DFT results

PET-OMat-S (machine-learned potential) gives Ge2BiGa3S8 in C222 a mean atomic volume of 20.8 A^3/atom.
PBE+D3(BJ) predicts that Ga3P2As in P3m1 (+1.5% shear strain between [11-20] and [0001]) (remark: doubtful) has an average electron effective mass of 0.18 m₀.
PET-OMat-S (machine-learned potential) gives HfZrSi3 in Cc (under biaxial strain of -1.2% in the (001) plane) an energy relative to the unstrained structure of 2.581 meV atom⁻¹ and a direction-averaged in-plane stress σip (positive for tension) of -2.060 GPa.
DFT-PBEsol gives B2Nb2SO7 in Cm a lattice parameter a of 8.623 Å, a b of 6.259 Å, a lattice parameter c of 5.602 Å, a crystal density of 4.865 g/cc, a ⟨dNN⟩ of 1.599 Å and an angle between the a and c axes of the conventional cell of 127.5 deg.
DFT-PBE gives A15 Nb3Au a near-Fermi-level density of states (DOS, window half-width ≈ 0.2 eV) of 1.426 states/eV per atom.
DFT-PBE predicts that B2 RuAl in Pm-3m has a lattice parameter a of 3.003 Å, a crystal density of 7.850 g/cc and a ⟨dNN⟩ of 2.601 Å. Experimentally, it has a = 2.992 Å (diffraction) and a density of 7.95 g/cm³ (B2).
PET-OMat-S (machine-learned potential) gives Mn2HgPb in P4/mmm (remark: not the ground state) a mean atomic volume of 20.4 A^3/atom.
DFT-PBEsol gives rutile TiO2 in P42/mnm (-0.5% biaxial strain in the (001) plane) a mean atomic volume of 10.3 A^3/atom. In experiments on unstrained TiO2 (P42/mnm), the volume is 10.39 Å³/atom (300 K, diffraction).
DFT-r2SCAN gives Li2Pt4BiAsO8 in P4mm (remark: doubtful: it includes the strain energy of another functional's geometry) an E_form of -1.12 eV/atom.
TASK predicts that ordered Mg0.5Cd0.5S in R-3m (under biaxial strain of -0.75% in the (0001) plane) has a directional harmonic mean hole mass ⟨1/mh*⟩⁻¹ of 0.776 m₀.
DFT-PBE gives LaPd2As2 in I4/mmm an E_form of -0.91 eV/atom.
DFT-PBEsol predicts that Ba2CuTeO6 in I4/m (on the lattice of Sr2CuTeO6) has a near-Fermi-level density of states (DOS, window half-width ≈ 0.2 eV) of 0.133 states/eV per atom, a spin polarization P close to the Fermi level of -19.88 %, a polycrystalline shear modulus in the Voigt-Reuss-Hill approximation of 53.73 GPa, a Young's modulus (Voigt–Reuss–Hill average) of 143.0 GPa, an elastic modulus C11 of 342.8 GPa and an elastic modulus C12 of 127.3 GPa.
DFT-PBE predicts that Y3TiN4 in Pm-3m has a near-Fermi-level density of states (DOS, window half-width ≈ 0.2 eV) of 0.218 states/eV per atom.
GW (G0W0 from PBE) predicts that PbFCl-type ZrOS (+3% [110] uniaxial strain) has a computed min. direct gap of 1.613 eV.
PET-MAD-S 1.6 (machine-learned potential) predicts that TiSiO4 in Cmmm (under biaxial strain of -3% in the (001) plane) has an energy relative to the unstrained structure of 24.97 meV atom⁻¹ and a direction-averaged in-plane stress σip (positive for tension) of -15.58 GPa.
DFT-r2SCAN predicts that Sr2InPO6 in P4/mmm has an average electron effective mass of 0.32 m₀.